With HSEsol, we obtain for substitutional lutetium on the hafnium site in HfTiTe4 (#10) (1 of 4 replaced) a density of states within about 0.4 eV of the Fermi level of 0.169 states/eV per atom.
Calculations on the neutral calcium self-interstitial in CaLaAl2Si2 (#164) (24-atom simulation cell) with vdW-DF-cx yield a density of states within about 0.4 eV of the Fermi level of 0.401 states/eV per atom.
Calculations on BaMg11Zn (#2) with vdW-DF3-opt1 yield a density of states within about 0.4 eV of the Fermi level of 0.469 states/eV per atom.
Calculations on Ca3CoIn3Sn2 (P-62m) with vdW-DF-cx yield a density of states within about 0.4 eV of the Fermi level of 0.543 states/eV per atom.
With r2SCAN, we obtain for substitutional titanium on the hafnium site in HfRuGa5 (#123) (1 of 4 replaced) a density of states within about 0.4 eV of the Fermi level of 0.354 states/eV per atom.
With HSE06+D3(BJ), we obtain for W3ZrS6Te2 (#44) a density of states within about 0.4 eV of the Fermi level of 0.260 states/eV per atom.
With PBEsol, we obtain for Cu2NiIn (#63) a density of states within about 0.4 eV of the Fermi level of 0.434 states/eV per atom and an energy of mixing from Cu3In and Ni3In in the P63/mmc structure of -16.08 meV/atom.
With SOGGA, we obtain for substitutional vanadium on the ruthenium site in RuO2 (#205) (1 of 8 replaced) a density of states within about 0.4 eV of the Fermi level of 0.620 states/eV per atom.
With PBEsol, we obtain for Sn3Ge4 (#12) a density of states within about 0.4 eV of the Fermi level of 0.084 states/eV per atom, a shear modulus (Hill average) of 31.38 GPa, a Young's modulus (Hill average) of 78.79 GPa, a Poisson's ratio (Hill average) of 0.256, a Vickers hardness (empirical estimate) of 4.738 GPa and a longitudinal speed of sound in a polycrystal of 4.157 km/s.
Calculations on ScVF6 (#225) with r2SCAN (remark: doubtful: the run may have ended in a false, metastable or unconverged electronic or spin state) yield a density of states within about 0.4 eV of the Fermi level of 0.501 states/eV per atom and a spin polarisation near the Fermi level of 100 %.
Measurements on UCuPO (P4/nmm) find an ordered moment of 2.42 μB (for U, 2 K, neutron powder diffraction). Calculations on UCuPO (#129) with r2SCAN yield a density of states within about 0.4 eV of the Fermi level of 0.456 states/eV per atom, a spin polarisation near the Fermi level of 86.89 % and a largest spin moment on one atom of 2.012 μB.
Calculations on La6YAl (#123) with vdW-DF2 yield a density of states within about 0.4 eV of the Fermi level of 1.472 states/eV per atom.